{"compound": "orthorhombic Bi2GeSeTe3", "space_group": "Imm2, #44", "system": "under an applied pressure of 3 GPa", "method": "LAK", "calculated VBM–CBM gap [eV]": 0.00}
{"compound": "LaIn3", "space_group": "Pm-3m", "method": "PBE", "volume [Å3/atom]": 27.6}
{"compound": "Ruddlesden-Popper Sr2SnO4", "space_group": "I4/mmm", "system": "+2.4% biaxial strain in the (100) plane, other dimensions held", "method": "PBEsol", "avg. NN distance rNN [Å]": 2.178, "min. Sr–1NN distance [Å]": 2.459, "longest center-to-vertex distance in the Sr coordination polyhedron [Å]": 2.459}
{"compound": "cubic AgCu2Sn", "space_group": "Fm-3m, #225", "method": "PBE", "lowest optical phonon frequency at Γ (imaginary shown as negative) [1/cm]": 108.0}
{"compound": "cubic CoPd", "space_group": "Pm-3m, #221", "method": "PET-OMat-S (machine-learned potential)", "structural energy difference relative to the P3m1 form [meV atom⁻¹]": 130.7}
{"compound": "L12 Co3Ti", "space_group": "Pm-3m, #221", "method": "PBEsol", "remark": "doubtful", "total magnetic moment per atom [Bohr magnetons per atom]": 0.63}
{"compound": "NbCrN", "space_group": "P4/nmm", "method": "PBE", "volume [Å3/atom]": 11.2, "experimental value": "volume = 11.36 Å³/atom (diffraction)"}
{"compound": "tetragonal O9Sr3Ti2Zr", "space_group": "P4/mmm, #123", "system": "+3% biaxial strain in (001), no Poisson relaxation", "method": "rigid-ion Morse (force field)", "E_strained − E_unstrained [meV atom⁻¹]": 26.54, "mean in-plane stress σ∥ (positive = tensile) [GPa]": 10.04}